Calculated properties

With rev-vdW-DF2, we obtain for CuSn2Zn3O6 in P4mm an average volume per atom of 15.3 A^3/atom.
With B1WC, we obtain for HfSn2SSe5 in P3m1 a theoretical E_gap of 1.46 eV.
With r2SCAN meta-GGA, we obtain for Mn3B4 in Immm (pressurized to 16 GPa) a mean density of states in a window of roughly ±0.2 eV centred on EF of 0.315 states/eV per atom, a spin polarization P close to the Fermi level of -4.24 % and a largest single-site spin moment (m_max) of 2.343 μB. As measured, Mn3B4 (Immm) at ambient pressure has an ordered moment of 0.44 μB (powder, for Mn, Mn at 4(g) site, neutron diffraction).
With DFT (PBEsol), we obtain for YPtSn in F-43m (remark: without LO-TO splitting) a highest Γ-point phonon frequency of 175 cm-1.
With HSE06 hybrid DFT, we obtain for α-NbO2 in I41/a (+0.5% biaxial strain in the (001) plane) an average volume per atom of 11.7 A^3/atom. In the lab, unstrained NbO2 (I41/a) shows a volume of 11.72 Å³/atom (diffraction).
Calculations on Sn2TiS6 in P-31m with optPBE-vdW (remark: without LO-TO splitting) yield a highest Γ-point phonon frequency of 319 cm-1.
With r²SCAN+rVV10, we obtain for CaTl2Se2O8 in R-3m an average electron effective mass of 0.63 mₑ.
With rMS-RPBEl, we obtain for SrBi2O4 in C2/m ((100) plane strained biaxially by -1%) a theoretical direct gap Eg,dir of 3.075 eV.
Calculations on LiPtPd2 in P4/mmm with PET-OMat-S (machine-learned potential) yield a bulk elastic modulus of 149 GPa.
With MACE-MPA-0 (machine-learned potential), we obtain for Mg2CdZn4O7 in R3m (-4.5% axial strain in the [0001] direction) a strain-induced change in total energy of 14.03 meV atom⁻¹ and an applied uniaxial stress (σ > 0 for tension) of -7.304 GPa.
With MACE-MPA-0 (machine-learned potential), we obtain for cubic BaZrO3 in Pm-3m (started as P4/mbm) an average volume per atom of 15.4 A^3/atom. As measured, it has a volume of 14.73 Å³/atom (diffraction).
Calculations on AgZrP2 in P4/nmm with r2SCAN meta-GGA yield a mean density of states in a window of roughly ±0.2 eV centred on EF of 0.309 states/eV per atom.